Calculated properties

1. Ag2MgI4 (Cmmm): PET-OMAD-S+D3(BJ) (machine-learned potential) ΔHf -0.81 eV atom⁻¹
2. Zn2SnGeP4 (C2), I-4 order: r²SCAN cell volume per atom 21.2 A^3/atom
3. TaSn2 (P6422): vdW-DF2 (remark: doubtful: it includes the strain energy of another functional's geometry) ΔHf 0.57 eV atom⁻¹
4. Sc2Co3Al (P63/mmc): DFT-LDA calculated VBM–CBM gap 0.00 eV
5. Co5Cu (Cmmm), +0.75% biaxial strain in the (100) plane: r²SCAN longest center-to-vertex distance in the Co coordination polyhedron 2.553 Å, strain perpendicular to the (100) plane -0.863 %
6. Mg2Cd5Te7 (R3m), -2.4% uniaxial strain along [0001]: GGA-PBEsol hole eff. mass (directional harmonic avg.) 0.222 mₑ, energy relative to the unstrained structure 2.926 meV per atom, stress along the uniaxial loading direction (positive for tension) -1.108 GPa
7. SnInAgTe4 (I-4): MACE-MPA-0 (machine-learned potential) arithmetic mean of the Voigt and Reuss shear moduli 11.06 GPa, Young's modulus (Voigt–Reuss–Hill average) 28.46 GPa, elastic stiffness c11 28.95 GPa, elastic stiffness c12 17.34 GPa, elastic stiffness c13 18.64 GPa, elastic stiffness c33 33.97 GPa
8. Ta2SnS2Se4 (P3m1): optB88-vdW N(E) within ~0.2 eV of EF 0.583 states/eV per atom
9. ordered Mg0.25Cd0.25Zn0.5S (I-42m), +2.25% biaxial strain in the (001) plane: GGA-PBEsol cell volume per atom 21.6 A^3/atom
10. Cu2CoSc3 (P4/mmm): MACE-MPA-0 (machine-learned potential) lowest q = 0 optical phonon frequency ν_opt (minus sign if imaginary) 82.11 cm-1
11. La2CdZnP2O2 (P-4m2): BEEF-vdW arithmetic mean of the Voigt and Reuss shear moduli 34.01 GPa, Young's modulus (Voigt–Reuss–Hill average) 87.13 GPa, elastic stiffness c11 150.8 GPa, elastic stiffness c12 39.84 GPa, elastic stiffness c13 37.00 GPa
12. ZrCoGa5 (P4/mmm): WC N(E) within ~0.2 eV of EF 0.376 states/eV per atom
13. MgO (R3m): DFT-LDA cell volume per atom 11.5 A^3/atom [observed: MgO (Fm-3m): volume 9.35 Å³/atom (300 K, diffraction)]
14. AgY5Se8 (I-4), +3.38% shear strain between [001] and [100]: HSE calculated VBM–CBM gap 2.32 eV
15. NbTiN2 (R-3m): GGA-PBEsol ΔHf -1.60 eV atom⁻¹
16. AlAsO4 (C2): HSE cell volume per atom 15.8 A^3/atom [observed: AlAsO4 (P3121): volume 13.66 Å³/atom (diffraction)]
17. SrB2O4 (Cccm), on the lattice of CaB2O4: HSE calculated minimum direct band gap 7.633 eV, median of the energy distribution of optical transitions 16.32 eV
18. InCuPdZr (F-43m): MGGAC N(E) within ~0.2 eV of EF 0.364 states/eV per atom, mean magnitude of the group velocity on the Fermi surface 4.923 10⁵ m/s
19. ScPt2Ag (P4/mmm): PET-MAD-S 1.6 (machine-learned potential) ΔHf -0.85 eV atom⁻¹
20. C16H30Si2 (P-1), at 1.5 GPa: rVV10 (remark: doubtful: the cell isn't fully relaxed) CBM effective mass 3.94 mₑ
21. LuCuO3 (Pbcm), +2.25% shear strain between [010] and [001]: HSE calculated VBM–CBM gap 2.27 eV
22. Na2KP (Pmmn): PET-OMat-S (machine-learned potential) (remark: without LO-TO splitting) ω_max(Γ) 221 cm-1
23. Sn2NbTe3SSe2 (Cm): HSE06+D3(BJ) cell volume per atom 26.6 A^3/atom
24. Zn3Be2S4Te (R3m): r²SCAN ΔHf -0.88 eV atom⁻¹